1. BaCu4As2 (10-10) surface (space group R-3m, rhombohedral), 4.8 Å film: hybrid DFT (HSE06) (remark: doubtful: it includes the strain energy of another functional's geometry) surface energy σ 1.04 J/m^2
2. K2NaNbO4 (100) surface (space group I-4, tetragonal), 11.4 Å film: DFT (r2SCAN) electron affinity 1.26 eV
3. La4YSn3 (100) surface (space group I4/mcm, tetragonal), 12.4 Å film: DFT (r2SCAN) calculated bandgap energy 0.00 eV
4. SnO (stannous oxide), nitrogen substituting for oxygen (N_O) in a sheet, 12.5% N: DFT-LDA E_vac − E_F 5.22 eV
5. SrMn2F6 (space group C2/m, monoclinic), gold substituting for manganese (Au_Mn), 1 in 8: r2SCAN+rVV10 (remark: not the ground state) total magnetic moment per cell 34 Bohr magnetons, maximum local spin moment 4.337 Bohr magnetons
6. Cs2Ba3Cu2Sb2S10 (space group P-1), Ge substituting for Sb, 1 in 4: AK13 total magnetic moment per cell 0.995 Bohr magnetons, maximum local spin moment 0.138 Bohr magnetons
7. wurtzite cadmium telluride: DFT (r2SCAN) lattice parameter a 4.636 Å, length of lattice vector c 7.601 Å; vs experiment: a = 4.57, c = 7.47 Å
8. Sc2SbS (001) surface (space group Pnma, orthorhombic), 6.5 Å film: vdW-DF-cx density of states within about 0.2 eV of the Fermi energy 0.992 states/eV per atom
9. Bi3InSb2Te9 (space group Cm, monoclinic), sheet, 1 layer: rVV10 (remark: doubtful) electron band mass 0.17 m_0
10. IrRh2NiAl4 (10-10) surface (space group R-3m, rhombohedral), 6.0 Å film: MACE-MPA-0 (machine-learned potential) surface energy σ 2.02 J/m^2
11. ZnScAlSnN4 (space group Pm, monoclinic): DFT-LDA electron band mass 0.20 m_0
12. MgHfZrAg (110) surface (space group P4mm, tetragonal), 11.1 Å film: DFT (r2SCAN) E_vac − E_F 3.79 eV
13. Hf2Ti2N3 (space group P-1), neutral Hf-on-Ti antisite, 35-atom cell: DFT (PBEsol) density of states within about 0.4 eV of the Fermi energy 0.417 states/eV per atom
14. BaPt2Ga2 (100) surface (space group P4/nmm, tetragonal), 6.7 Å film: DFT-LDA E_vac − E_F 3.39 eV
15. LaAuPb (space group Cmc21, orthorhombic), cerium substituting for lanthanum (Ce_La), 1 in 8: PET-OMat-S (machine-learned potential) energy of substitution 0.71 eV
16. ZrGe2O6 (space group P-31m, trigonal): DFT (PBEsol) formation energy from the elements -2.31 eV/atom
17. Pb5Se4Te (space group I4/mmm), (110) surface, 12.4 Å film: DFT-LDA calculated smallest direct gap 0.787 eV
18. InGaAl2S6 (space group R3), Sn substituting for Al (site 1 of 2), 1 in 6: hybrid DFT (HSE06) (remark: doubtful) total magnetic moment per cell 0.500 Bohr magnetons, maximum local spin moment 0.128 Bohr magnetons
19. LaAuSn (space group F-43m), (110) surface, 9.7 Å film: TASK ionization potential (IP) 2.96 eV
20. Y2Sc6SbAs7 (space group Imm2): DFT (r2SCAN) mass per unit volume 5.097 g/cc, avg. NN distance r_NN 2.759 Å, lattice parameter a 7.970 Å, b-axis lattice constant 11.23 Å, length of lattice vector c 7.962 Å, average nearest-neighbor distance around Sb (CN = 6) 2.883 Å
21. HfTiPt2Se6Te2 (space group P1, triclinic): r2SCAN+D3(BJ) average nearest-neighbor distance around Hf (CN = 8) 2.838 Å
22. Ba2CN2Br2 (space group C2/m), S substituting for Br, 1 in 8: DFT (PBEsol) total magnetic moment per cell 1 Bohr magnetons, maximum local spin moment 0.458 Bohr magnetons
23. Pt4Cu (space group I4/m), (100) surface, 9.1 Å film: hybrid DFT (HSE06) calculated bandgap energy 0.00 eV
24. AgIn3P2Te2 (space group P-4m2, tetragonal), germanium substituting for phosphorus (Ge_P), 12.5% Ge: hybrid DFT (HSE06) calculated HOMO-LUMO gap 0.000 eV
25. Heusler FeCo2Ge (space group Fm-3m, cubic), molybdenum substituting for germanium (Mo_Ge), 1 in 8: DFT (PBEsol) density of states within about 0.4 eV of the Fermi energy 0.936 states/eV per atom, spin polarization near the Fermi level -57.81 %, total magnetic moment per cell 39.8 Bohr magnetons, maximum local spin moment 2.739 Bohr magnetons
26. IrCuO4 (110) surface (space group I41md, tetragonal), 6.6 Å film: MACE-MPA-0 (machine-learned potential) surface energy σ 0.81 J/m^2
27. GeSi5 (space group P21/m), (010) surface, 7.7 Å film, hydrogen-capped: DFT (r2SCAN) ionization potential (IP) 4.83 eV
28. Co2Rh3PtNi2 (space group Cm, monoclinic): DFT (r2SCAN) formation energy from the elements -0.02 eV/atom
29. NaBi2TaO6 (space group R3, rhombohedral), neutral tantalum-on-sodium antisite (Ta_Na), 40-atom cell, from the pure elements: OFR2 (remark: doubtful: it includes the strain energy of another functional's geometry) E_f 1.70 eV
30. NpAsS (100) surface (space group P4/nmm, tetragonal), 3.8 Å film: hybrid DFT (HSE06) maximum local spin moment 3.483 Bohr magnetons
31. Sc4N2Se3 (space group C2/m), (010) surface, 7.3 Å film: DFT (r2SCAN) electron affinity 3.27 eV
32. Ti6C5, (110) film, about 9 Å thick, with Hf for the outermost Ti: DFT (PBEsol) E_vac − E_F 2.60 eV